DFT results

[GW (G₀W₀@PBE)] ZnO (space group P42/mnm): theoretical Eg = 1.68 eV; vs experiment: ZnO (wurtzite, P63mc): band gap 3.37 eV (bulk)
[LDA] Cs2TiCl6 (space group Fm-3m): ΔEf = -2.10 eV/atom; vs experiment: formation enthalpy -1797 kJ/mol
[PBEsol] InAlO3 (space group No. 8): ρ_calc = 5.675 g/cm³, ⟨dNN⟩ = 1.898 Å, unit-cell parameter a = 12.04 Å, length of lattice vector b = 3.137 Å, c lattice constant = 5.915 Å, lattice angle β of the conventional cell = 96.01 degrees
[HSE06@PBE] Na2LiClBr2 (space group No. 156), -1% biaxial strain in the (0001) plane: theoretical Eg = 5.38 eV
[PBE+D3(BJ)] TaNbS3Se (space group No. 156), +1.6% biaxial strain in the (0001) plane, other dimensions held: ⟨dNN⟩ = 2.500 Å, shortest Ta–neighbor distance in the first coordination shell = 2.468 Å, first-shell Ta bond distance (max.) = 2.609 Å
[PBEsol] AgFeO2 (space group R-3m): unit-cell parameter a = 2.820 Å, c lattice constant = 18.84 Å, ρ_calc = 7.515 g/cm³, ⟨dNN⟩ = 1.968 Å; vs experiment: a = 3.039, c = 18.59 Å (delafossite, powder, Guinier camera XRD), density 6.39 g/cm³ (delafossite, single crystal, Berman balance in toluene)
[PBE] Ag2SiO3 (space group No. 63): effective mass of electrons = 0.61 mₑ
[PBEsol] δ-WN (space group P-6m2): ΘD (elastic) = 515.5 K
[r2SCAN] Y3Au4 (space group No. 148): ΔEf = -0.95 eV/atom
[PBEsol] SnGeO4 (space group No. 65), +1% biaxial strain in the (001) plane, other dimensions held (remark: without LO-TO splitting): highest phonon wavenumber at q = 0 (without LO–TO splitting) = 748 cm⁻¹
[r2SCAN] CuIn (space group No. 166), at 10 GPa: near-Fermi-level density of states (DOS, window half-width ≈ 0.2 eV) = 0.326 states/eV per atom, mean magnitude of the group velocity on the Fermi surface = 12.37 10⁵ m/s
[PBEsol] Pb2SnTiO6 (space group No. 107): reciprocal of the direction-averaged inverse hole effective mass = 0.613 mₑ
[MEAM (force field)] CoNi3Al4 (space group No. 229): average volume per atom = 11.9 Å³/atom
[PBE+D3(BJ)] W2Mo2Se7Te (space group No. 156): unit-cell parameter a = 3.305 Å, c lattice constant = 25.77 Å, ρ_calc = 8.444 g/cm³, ⟨dNN⟩ = 2.549 Å, shortest W–neighbor distance in the first coordination shell = 2.540 Å, first-shell W bond distance (max.) = 2.541 Å
[r2SCAN] PtNi4Cu5 (space group No. 123): ΔEf = 0.05 eV/atom
[rSCAN] TaVW2 (space group No. 47): theoretical Eg = 0.00 eV
[r²SCAN+D4] orthorhombic SiS2 (space group No. 72): average volume per atom = 24.6 Å³/atom; vs experiment: volume 24.96 Å³/atom (diffraction)
[PBEsol] CuAl3 (space group No. 12), +1.2% uniaxial strain along [100]: average volume per atom = 14.8 Å³/atom
[PBE] HfPtS4 (space group No. 10), +2.4% biaxial strain in the (100) plane: theoretical minimum vertical band gap = 0.920 eV
[LDA] InGaPAs (space group No. 25), +1.5% biaxial strain in the (001) plane, other dimensions held (remark: without LO-TO splitting): highest phonon wavenumber at q = 0 (without LO–TO splitting) = 316 cm⁻¹
[GFN1-xTB (tight binding)] Ag5Cl3I2 (space group Immm): Voigt–Reuss–Hill shear modulus = 11.12 GPa, polycrystalline Young's modulus (Hill) = 31.33 GPa, VRH Poisson's ratio = 0.409, longitudinal sound speed in the polycrystalline material = 3.444 km s⁻¹, polycrystalline transverse sound velocity = 1.354 km s⁻¹
[PBE] WFe2Al (space group No. 225) (remark: not the ground state): net magnetization = 0.22 μB per atom
[LDA] B2 TiPt: near-Fermi-level density of states (DOS, window half-width ≈ 0.2 eV) = 1.399 states/eV per atom, mean magnitude of the group velocity on the Fermi surface = 4.007 10⁵ m/s, elastic stiffness constant C11 = 173.8 GPa, elastic stiffness constant C12 = 238.6 GPa, elastic stiffness constant C44 = 57.89 GPa
[PET-OMat-S (machine-learned potential)] GeBiSbSe4 (space group I-4m2): ΔEf = -0.18 eV/atom
[r2SCAN] Sn2Ge2SeS2Te (space group P1): reciprocal of the direction-averaged inverse hole effective mass = 0.500 mₑ
[PBE] Ga3Al3AsP5 (space group No. 1), at 0.5 GPa (remark: doubtful): effective mass of electrons = 0.47 mₑ
[HSE06] Bi2S3 (space group Pnma), +2% uniaxial strain along [010], other dimensions held: theoretical Eg = 1.81 eV; vs experiment: unstrained Bi2S3 (Pnma): band gap 1.3 eV (direct)
[r2SCAN] Cu6GaBi (space group No. 25): unit-cell parameter a = 4.159 Å, length of lattice vector b = 5.878 Å, c lattice constant = 4.614 Å, ρ_calc = 9.716 g/cm³, ⟨dNN⟩ = 2.550 Å
[PBE] ScInYN3 (space group P-3m1): effective mass of electrons = 0.35 mₑ
[PET-MAD-S 1.6+D3(BJ) (machine-learned potential)] 4H-SiC (space group P63mc), started as P63mc: average volume per atom = 10.2 Å³/atom; vs experiment: SiC (R3m): volume 10.33 Å³/atom (diffraction)
[PBE+U] GdMnO3 (space group No. 62): net magnetization = 0.60 μB per atom
[r2SCAN] Si2CGe (space group P-4m2): average volume per atom = 15.1 Å³/atom